| Crystal | Space group | System | Functional | Remark | Result | expt. |
|---|---|---|---|---|---|---|
| L12 Ni3Fe | Pm-3m | +1% uniaxial strain along [001], other dimensions held | DFT-PBE | - | density of states within about 0.2 eV of the Fermi level 0.725 states/eV per atom; spin polarisation near the Fermi level -57.67 %; largest spin moment on one atom 2.828 μB | unstrained Ni3Fe (Cu3Au type (L1_2), Pm-3m): ordered moment = 2.97 μB (for Fe, 298 K, neutron diffraction and magnetization) |
| Zr3Hf4C3N4 | I4mm | -1% uniaxial strain along [100] | DFT-PBE | - | density of states within about 0.4 eV of the Fermi level 0.237 states/eV per atom; energy relative to the unstrained cell 1.661 meV/atom; uniaxial stress, positive in tension -4.240 GPa | - |
| Pt2Ti2GeSi | R3m | -1% biaxial strain in the (11-20) plane | DFT-PBEsol | - | lattice constant a 4.134 Å; lattice constant c 20.18 Å; density 9.695 g/cm³; mean distance to the nearest neighbour 2.508 Å; shortest distance from Pt to its first shell of neighbours 2.489 Å; longest distance from Pt to its first shell of neighbours 2.575 Å | - |
| Zr4HfC2P3 | R-3m | - | SevenNet-0 (machine-learned potential) | - | lowest optical phonon at the zone centre (negative if imaginary) 73.91 cm⁻¹ | - |
| Co2PtNiGe8 | C2/m | - | DFT (r2SCAN) | - | shortest distance from Pt to its first shell of neighbours 2.559 Å; longest distance from Pt to its first shell of neighbours 2.606 Å | - |
| zinc blende GaP | F-43m | - | PBE0 | - | calculated band gap 3.02 eV | band gap = 2.25 eV (zincblende, 300 K) |
| CdZnSn2O6 | R3 | R3 order with 100% unlike pairs | DFT-PBEsol | - | lattice constant a 5.405 Å; lattice constant c 14.09 Å; density 7.143 g/cm³; mean distance to the nearest neighbour 2.058 Å | - |
| SnHfSr2O6 | P4/mmm | at 5 GPa | DFT-PBEsol | - | change in volume -2.771 % | - |
| Hg5CdS6 | Pm | -0.75% biaxial strain in the (001) plane | DFT-PBE | - | volume 26.5 Å³/atom | - |
| ordered Ge0.5Si2.5N4 | Pm | +0.75% biaxial strain in the (001) plane | DFT-PBE | - | hole mass (harmonic mean over directions) 1.093 m_e; energy relative to the unstrained cell 1.608 meV/atom; mean in-plane stress, positive in tension 3.166 GPa | - |
| B1 ScP | - | at 12 GPa | DFT-PBE | - | volume 17.0 Å³/atom | ScP (Fm-3m) at ambient pressure: volume = 18.74 Å³/atom (diffraction) |
| tetragonal YOCl | - | - | r²SCAN+rVV10 | doubtful | hole mass (harmonic mean over directions) 1.033 m_e | - |
| ordered TiSi0.5Ge0.5 | C2/m | +5.4% shear strain between [001] and [010] | DFT-PBEsol | doubtful | mean Fermi velocity 3.645 10⁵ m/s | - |
| ordered Sn0.25Si0.25Ge0.5 | Fmm2 | +2% biaxial strain in the (001) plane | DFT-PBEsol | - | lattice constant a 4.210 Å; lattice constant b 10.08 Å; lattice constant c 10.09 Å; density 4.528 g/cm³; mean distance to the nearest neighbour 2.473 Å; shortest distance from Si to its first shell of neighbours 2.437 Å | - |
| WC-type NbN | - | -0.8% biaxial strain in the (10-10) plane | DFT-PBE | without LO-TO splitting | top optical phonon 539 cm-1 | - |
| W2VTa | P2/m | - | DFT-PBE | - | density of states within about 0.2 eV of the Fermi level 0.830 states/eV per atom; shear modulus (Hill average) 74.89 GPa; Young's modulus (Hill average) 203.8 GPa; Poisson's ratio (Hill average) 0.361; longitudinal speed of sound in a polycrystal 4.691 km/s; transverse speed of sound in a polycrystal 2.190 km/s | - |